First-principles data

SnFeRu2 (space group Fm-3m, No. 225) (biaxial ε∥ = +2.4%, (001) plane) was studied in WC, where its density of states within about 0.2 eV of the Fermi energy equals 0.649 states/eV per atom, its mean Fermi velocity ⟨vF⟩ equals 3.409 10⁵ m/s, its near-EF spin polarization equals 55.02 % and its max. atomic spin moment ms equals 3.183 μ_B. Experimentally, unstrained SnFeRu2 (Fm-3m) has an ordered moment of 3.16 μB (for Fe, 15 K, neutron powder diffraction).
Within PET-OMat-S+D3(BJ) (machine-learned potential), IrSbTe (space group Pca21, No. 29) is found to have a B0 of 139 GPa.
Within PBEsol, NbCoLiO4 (space group P4322, No. 95) is found to have an average volume per atom of 10.7 A^3/atom.
Within PET-OMat-S (machine-learned potential), NbVO4 (space group Cmmm, No. 65) (uniaxial strain ∥ [010]: +3%) is found to have an average volume per atom of 11.9 A^3/atom.
TiZrSi2 (space group P21/m, No. 11) (biaxial ε∥ = +2%, (100) plane) was studied in PBEsol, where its density of states within about 0.2 eV of the Fermi energy equals 0.291 states/eV per atom, its energy difference ΔE with respect to the unstrained lattice equals 12.04 meV/atom and its ⟨σ∥⟩ (tension positive) equals 5.854 GPa.
Within PET-OMAD-S (machine-learned potential), HgZnCd2Mg2Te6 (space group P1, No. 1) is found to have an E_f of -0.48 eV atom⁻¹.
PdPtSe3S (space group P21, No. 4) (uniaxial strain ∥ [010]: +3%) was studied in PBEsol (remark: doubtful: the gap is so narrow that the bands may be crossed or inverted), where its computed band gap Eg equals 0.06 eV.
SbSBr (space group Pnma) (+2% biaxial strain in the (010) plane) was studied in PBE+D3, where its CBM effective mass equals 0.37 m₀.